Calculated properties

Tl2AsPF8 [C2]; GGA-PBEsol; cell volume per atom 18.6 Å^3/atom
NaAgC2 [P4/mmm]; optB86b-vdW; cell volume per atom 18.2 Å^3/atom
monoclinic BaCO3, at 4 gigapascals; MACE-MPA-0 (machine-learned potential) (remark: doubtful: it relaxed to a cell whose proportions differ from the given one's by over 8%); cell volume per atom 15.0 Å^3/atom; vs experimental value: BaCO3 (Pnma) at ambient pressure: volume = 15.19 Å³/atom (diffraction)
Mg3Pd4Al2 [P-3m1]; r²SCAN; cell volume per atom 15.4 Å^3/atom
MgZnO2 [P4/nmm], at 2 gigapascals; SevenNet-0 (machine-learned potential); cell volume per atom 9.8 Å^3/atom
Nb5Mo [Cmmm]; TM; cell volume per atom 17.4 Å^3/atom
ZrSn2S4Se2 [Cm], -0.75% biaxial strain in the (010) plane; r2SCAN+D3(BJ); cell volume per atom 24.0 Å^3/atom
Nb4W [I4/m], biaxially strained by -0.75% in the (001) plane; r²SCAN; cell volume per atom 17.4 Å^3/atom
Al2SiO5 [Cmcm]; r2SCAN+D3(BJ); cell volume per atom 9.1 Å^3/atom; vs experimental value: Al2SiO5 (P-1): volume = 9.19 Å³/atom (diffraction)
KRbCaZn2Se4 [Cm]; GGA-PBEsol; cell volume per atom 26.6 Å^3/atom
MoPt2Au [P4/mmm]; OFR2; cell volume per atom 15.6 Å^3/atom
pyrite-type GeO2; DFT-LDA; cell volume per atom 8.5 Å^3/atom; vs experimental value: GeO2 (P42/mnm): volume = 9.22 Å³/atom (diffraction)
Li2PdO3 [C2/m]; SevenNet-0 (machine-learned potential); cell volume per atom 9.5 Å^3/atom
SrMg2Sn2 [I4/mmm]; r2SCAN+SOC; cell volume per atom 28.1 Å^3/atom
LaZnAs [P3m1]; r²SCAN; cell volume per atom 23.2 Å^3/atom
WC-type MoN; PET-MAD-S 1.6 (machine-learned potential); cell volume per atom 10.1 Å^3/atom; vs experimental value: MoN (P63mc): volume = 10.01 Å³/atom (diffraction)
SOF2 [Pca21]; PET-OMAD-S+D3(BJ) (machine-learned potential); cell volume per atom 16.9 Å^3/atom
LaLuCu2O2Te2 [P4mm]; HSE; cell volume per atom 19.4 Å^3/atom
B2 RhAl, uniaxial strain ∥ [110]: +2%; HSE; cell volume per atom 13.2 Å^3/atom
ZrNbSe4 [I-4m2], -1% uniaxial strain along [001]; r²SCAN; cell volume per atom 24.0 Å^3/atom
RhIn2 [P4/mmm]; GGA-PBEsol; cell volume per atom 20.8 Å^3/atom
Nb2IrAl3 [P63/mmc]; PET-OMat-S (machine-learned potential); cell volume per atom 15.8 Å^3/atom
SnGe3 [Imm2]; GFN1-xTB (tight binding); cell volume per atom 26.1 Å^3/atom
InTaO4 [Cmmm], biaxially strained by +1.5% in the (001) plane; GGA-PBEsol; cell volume per atom 12.6 Å^3/atom; vs experimental value: unstrained InTaO4 (P2/c): volume = 11.98 Å³/atom (diffraction)
Mg2CdIr9 [Imm2]; mBEEF; cell volume per atom 14.1 Å^3/atom
Hf2V3Mn [R-3m]; PET-OMat-S (machine-learned potential); cell volume per atom 15.7 Å^3/atom
B3N2P [C222], at 3 gigapascals; GFN1-xTB (tight binding); cell volume per atom 7.7 Å^3/atom
HfTaAg [P4/nmm]; DFT-LDA; cell volume per atom 17.7 Å^3/atom
Gd2Co2Si5Ge [Amm2]; HSE; cell volume per atom 15.8 Å^3/atom
WNi4 [I4/m], +1.2% uniaxial strain along [110]; GGA-PBEsol; cell volume per atom 11.3 Å^3/atom; vs experimental value: unstrained WNi4 (I4/m): volume = 11.67 Å³/atom (diffraction)
MoGaN2 [P3m1]; r²SCAN; cell volume per atom 11.6 Å^3/atom
Mo3S2SeTe3 [Cm], at 6 gigapascals; HSE06+D3(BJ); cell volume per atom 18.7 Å^3/atom